Calculations on ZrInGa2 in I-4m2 with HSE06 yield a lowest optical phonon at the zone centre (negative if imaginary) of 85.96 cm⁻¹.
Calculations on NbPd intermetallic in Pmma, no. 51 with r²SCAN yield a lowest optical phonon at the zone centre (negative if imaginary) of 63.68 cm⁻¹.
With optB88-vdW, we obtain for Ti2CoAl3 intermetallic in R-3m, no. 166 (at 2 GPa) a density of states within about 0.2 eV of the Fermi level of 1.028 states/eV per atom.
Calculations on HfV3Al2C2 (hafnium vanadium aluminum carbide) in P3m1, no. 156 with PET-OMat-S (machine-learned potential) yield a bulk modulus of 145 GPa.
With PBEsol, we obtain for RbAg2AuS2 (rubidium silver gold sulfide) in C2/m, no. 12 (+0.8% (010) biaxial strain) a computed band gap of 1.5 eV.
Calculations on β-Sn with LDA yield a density of states within about 0.2 eV of the Fermi level of 0.488 states/eV per atom, a mean Fermi velocity of 12.38 10⁵ m/s, a Drude plasma energy (mean over directions) of 9.223 eV, a Drude plasma energy (in the basal plane) of 9.505 eV, a Drude plasma energy (along c) of 8.630 eV and a resistivity times mean free path, ρλ (mean over directions) of 8.249 10⁻¹⁶ Ω m².
With PBEsol, we obtain for MgPt2Ga intermetallic in P4/mmm, no. 123 an elastic constant C33 of 232.8 GPa, an elastic constant C44 of 73.33 GPa, a Drude plasma energy (mean over directions) of 7.254 eV, a Drude plasma energy (in the basal plane) of 5.921 eV, a Drude plasma energy (along c) of 9.366 eV and a resistivity times mean free path, ρλ (mean over directions) of 11.49 10⁻¹⁶ Ω m².
Calculations on CaLaNi2Si4 in Amm2 with TM (remark: doubtful: it includes the strain energy of another functional's geometry) yield a formation energy of -0.8 eV/atom.
With rVV10, we obtain for MnPbSeTe in Pmn21 (remark: not the ground state) a lowest optical phonon at the zone centre (negative if imaginary) of 23.87 cm⁻¹.
With HSE12, we obtain for ordered Au5Sn0.5Ge0.5 in P-1, no. 2 a density of states within about 0.4 eV of the Fermi level of 0.254 states/eV per atom and an energy of mixing from Au5Ge and Au5Sn in the C2/m structure of -0.422 meV/atom.
With vdW-DF-cx, we obtain for Nb in Im-3m (+1% biaxial strain in the (001) plane) a volume of 18 Å³/atom. As measured, unstrained Nb (Im-3m) has a volume of 18.56 Å³/atom (diffraction).
With LDA, we obtain for ordered LaYP0.5Sb0.5Bi in P2/m, no. 10 (-1.2% (100) biaxial strain) a computed band gap of 0.0 eV.
Calculations on Cs5AuO2Se in P4/mmm, no. 123 with LDA (remark: doubtful) yield a mean electronic relative permittivity of 3.893 and a long-wavelength refractive index (mean over directions) of 1.973.
Calculations on ordered Hf0.5Ti0.5O2 in I-4m2, no. 119 with r2SCAN+D3(BJ)-ATM yield a volume of 13 Å³/atom.
With optB88-vdW, we obtain for Cu2ZnSiSTe3 in Cm, no. 8 a computed band gap of 0.2 eV.
With LDA, we obtain for SnGeSe4 in C2/m (-1.5% biaxial strain in the (100) plane) a volume of 23 Å³/atom.
Calculations on SrCuO2 (strontium copper oxide) in Cmcm, no. 63 with PBEsol (remark: doubtful) yield a formation energy of -1.7 eV/atom.
Calculations on Ca3Ga2O6 (calcium gallium oxide) in I4/mmm, no. 139 (at 9 GPa) with PBEsol yield a static dielectric constant of 31.
With LDA, we obtain for RuOF in P3m1, no. 156 a net magnetic moment of 0.2 μB/atom.
Calculations on GePb2Te3 in P-3m1 with PBEsol yield a hole mass (harmonic mean over directions) of 0.088 m_e, a shear modulus (Hill average) of 32.06 GPa, a Young's modulus (Hill average) of 78.68 GPa, an elastic constant C11 of 88.08 GPa and an elastic constant C12 of 18.05 GPa.
With LDA, we obtain for SiO2 in Cc, no. 9 (+1.6% (010) biaxial strain) a computed band gap of 6.4 eV. In the lab, unstrained SiO2 (phase not stated) shows a band gap of 9.0 eV (300 K).
Calculations on BSF in P3m1, no. 156 (at the lattice parameters of BSeF) with r2SCAN+rVV10 yield a computed smallest direct gap of 4.399 eV.
With MS1, we obtain for MoNi intermetallic in Pmma, no. 51 a formation energy of 0.0 eV/atom.
With r²SCAN, we obtain for ordered Ga0.5Al0.5P0.25Sb0.25As0.5 in Fmm2, no. 42 a formation energy of -0.5 eV/atom.